Compound; Symmetry; Case; Method; Atomic volume [Å3/atom]; observed
PbZnCdSn2S5; I4mm; -; PET-OMAD-S (machine-learned potential); 21.9; -
wurtzite HgS; P6_3mc; -; CHGNet 0.3.0+D3(BJ) (machine-learned potential); 26.1; HgS (F-43m): volume = 25.05 Å³/atom (diffraction)
MnFe2Co; Pmmm; -2.25% uniaxial strain along [100]; MEAM (force field); 11.6; -
WGeSi; Cmmm; +2.4% biaxial strain in the (001) plane; SevenNet-l3i5 (machine-learned potential); 15.0; -
SiGe7; Pmm2; +1% biaxial strain in the (100) plane; CHGNet 0.3.0 (machine-learned potential); 23.5; -
RuZr3Ni2Si3; P3m1; -; GGA-PBE; 17.3; -
YSc2N3; C2/m; -; GGA-PBE; 12.6; -
Ta2O5; I4/mmm; -; DFT-LDA; 18.2; Ta2O5 (Pmmm): volume = 12.73 Å³/atom (diffraction)
ordered GaTe0.5S0.5; P4/mmm; at 2 GPa; GGA-PBEsol; 20.6; -
W2Sn2S7Se; Cm; -; rev-vdW-DF2; 21.8; -
Ba2Ag2CSe; P-6m2; -; GGA-PBE; 25.6; -
Pb2HfTiO6; Pmm2; -3% biaxial strain in the (001) plane; GGA-PBE; 14.3; -
AlNO4; P3_121; -; r2SCAN meta-GGA; 9.8; -
Al3Sn; P6_3/mmc; -; PET-OMAD-S (machine-learned potential); 18.9; -
SiTeO4; Cmmm; -; MACE-MPA-0+D3(BJ) (machine-learned potential); 11.0; -
ordered Hf0.25Zr0.75O2; Amm2; -; GGA-PBE; 11.5; -
PdCoOSe; R3m; -; GGA-PBEsol; 13.7; -
InGa5N6; P31m; -; PET-MAD-S 1.6+D3(BJ) (machine-learned potential); 11.9; -
KBiHf2O6; Pmm2; at 2.5 GPa; GGA-PBEsol; 13.8; -
RbAgF3; Pm-3m; +1% uniaxial strain along [111]; SevenNet-0 (machine-learned potential); 17.4; unstrained RbAgF3 (I4/mcm): volume = 16.94 Å³/atom (diffraction)
Eu2Os3B5; C2; -; PBE+U; 14.6; volume = 14.34 Å³/atom (diffraction)
trigonal Te; -; -; GGA-PBE; 34.7; volume = 34.00 Å³/atom (diffraction)
NbP; I41md; +1% biaxial strain in the (001) plane; revPBE; 16.3; -
Pd; -; -; r2SCAN meta-GGA; 15.1; volume = 14.71 Å³/atom (diffraction)